First-principles data

According to r2SCAN, monoclinic hafnium molybdate (No. 15) (biaxially strained by -2% in the (001) plane) has an energy relative to the unstrained cell of 7.155 meV/atom and a mean in-plane stress, positive in tension of -4.604 GPa.
At the PBEsol level, ordered Al0.5Ga0.5PTe3Se (No. 1) shows a formation energy of -0.1 eV per atom.
At the LDA level, Ta5W (No. 123) shows a density of states within about 0.2 eV of the Fermi level of 1.069 states/eV per atom.
At the SevenNet-l3i5 (machine-learned potential) level, BaCdOS (No. 186) shows a lowest optical phonon at the zone centre (negative if imaginary) of 41.76 cm⁻¹.
According to PET-OMat-S (machine-learned potential), Ti4Si2CN (No. 164) has a volume of 13 Å³ per atom.
At the HSE06 level, triclinic CaGe2O5 ((100)-plane biaxial strain: +2%, cell clamped out of plane) shows a theoretical band gap of 4.2 eV.
At the r2SCAN level, ordered GeTe0.25Se1.75 (No. 156) (remark: doubtful) shows a density of states within about 0.4 eV of the Fermi level of 0.293 states/eV per atom.
At the PBEsol level, Mg2SeTe (R-3m) shows an electron effective mass of 0.24 electron masses.
At the r2SCAN level, GdVO4 (I41/amd) shows a lowest optical phonon at the zone centre (negative if imaginary) of 88.37 cm⁻¹.
At the SCAN0 level, CaTiO3 (R3c) shows a theoretical smallest direct gap of 5.562 eV. When CaTiO3 (orthorhombic perovskite, Pnma) is measured, the smallest direct gap is 3.5 eV (Gamma-Gamma, approximate).
At the optB86b-vdW level, SrBiBS4 (C2/m) shows a theoretical band gap of 1.8 eV.
According to HSE06, CrHfAs2 (No. 164) ((0001)-plane biaxial strain: +2%, cell clamped out of plane) has a density of states within about 0.4 eV of the Fermi level of 0.362 states/eV per atom, a largest spin moment on one atom of 3.486 μB, an energy relative to the unstrained cell of 10.55 meV/atom and a mean in-plane stress, positive in tension of 4.338 GPa.
At the vdW-DF3-opt1 level, Pt2PdAl (No. 69) shows a theoretical band gap of 0.0 eV.
At the revTPSS level, FeCo2AlC (P4/mmm) shows a density of states within about 0.2 eV of the Fermi level of 0.516 states/eV per atom, a spin polarisation near the Fermi level of -0.91 % and a largest spin moment on one atom of 0.522 μB.
According to EAM (force field), NiAgCu3 (No. 44) (biaxially strained by -1.5% in the (001) plane) has an energy relative to the unstrained cell of 2.142 meV/atom and a mean in-plane stress, positive in tension of -1.708 GPa.
According to r2SCAN-L, Cu2CdSnSeSTe2 (Cm) has a density of states within about 0.2 eV of the Fermi level of 0.048 states/eV per atom.
At the PET-MAD-S 1.6 (machine-learned potential) level, ordered Ga0.2Al0.8N (No. 82) shows a shear modulus (Hill average) of 127.9 GPa, a Young's modulus (Hill average) of 314.5 GPa, an elastic constant C11 of 331.4 GPa, an elastic constant C12 of 105.0 GPa, an elastic constant C13 of 145.2 GPa and an elastic constant C33 of 292.8 GPa.
At the r2SCAN level, ordered SrS0.75Se0.25 (No. 123) (external pressure of 0.5 GPa) shows a lowest optical phonon at the zone centre (negative if imaginary) of 57.58 cm⁻¹, a mean electronic relative permittivity of 4.395, a long-wavelength refractive index (mean over directions) of 2.096 and a birefringence (extraordinary less ordinary index) of -0.002.
At the MACE-MPA-0 (machine-learned potential) level, Hf3NbCN3 (Pmmm) (remark: without LO-TO splitting) shows a highest zone-center phonon of 568 cm⁻¹.
At the r2SCAN0 level, ZrSiC2 (P3m1) shows a theoretical smallest direct gap of 2.302 eV.
At the r2SCAN level, Ba2In2O5 (Ima2) (+1% biaxial strain in the (001) plane) shows a lattice constant a of 16.87 Å, a lattice constant b of 6.197 Å, a lattice constant c of 5.934 Å, a density of 6.254 g/cm³, a mean distance to the nearest neighbour of 2.223 Å and a shortest distance from In to its first shell of neighbours of 2.053 Å. Measurements on Ba2In2O5 (Ima2) find a = 16.754, b = 6.105, c = 5.973 Å (diffraction, on the paper's own axes).
At the GFN1-xTB (tight binding) level, 15R-silicon carbide (external pressure of 20 GPa) shows a volume of 10 Å³ per atom. In the lab, SiC (P3m1) at ambient pressure shows a volume of 10.35 Å³/atom (diffraction).
According to r2SCAN, Li3VTe4 (P-43m) has a density of 3.391 g/cm³, a mean distance to the nearest neighbour of 2.605 Å, a lattice constant a of 6.582 Å and a mean distance from the Li site to its 4 nearest neighbours of 2.756 Å.
According to r2SCAN+rVV10, ordered Sn0.5Ge0.5Se0.25Te0.75 (No. 160) has a lattice constant a of 4.254 Å, a lattice constant c of 43.46 Å, a density of 6.175 g/cm³ and a mean distance to the nearest neighbour of 2.885 Å.
According to r2SCAN, Ac4N2S3 (C2/m) has a formation energy of -2.1 eV per atom.
At the PBEsol level, K6PbGeSe6 (No. 8) shows a volume of 33 Å³ per atom.
According to TASK, NaLi2LaSb2 (P-3m1) has a theoretical smallest direct gap of 1.845 eV.
At the PBEsol level, zinc-blende cadmium telluride (No. 216) ([001]–[110] shear strain: +2.25%) (remark: without LO-TO splitting) shows a highest zone-center phonon of 142 cm⁻¹. Experimentally, unstrained CdTe (F-43m) has a highest zone-centre phonon of 141 cm⁻¹ (Raman scattering).
At the PET-MAD-S 1.6 (machine-learned potential) level, BaAgCl6 (No. 166) shows a formation energy of -1.2 eV per atom.
According to r2SCAN, NiAuBi3 (P21/m) has a theoretical band gap of 0.0 eV.
At the PBEsol level, ordered Sn0.1Ge0.3Si0.6 (No. 160) shows a bulk modulus of 77 GPa.
At the r2SCAN level, Al3NP2 (No. 156) (biaxially strained by -2% in the (0001) plane) (remark: without LO-TO splitting) shows a highest zone-center phonon of 695 cm⁻¹.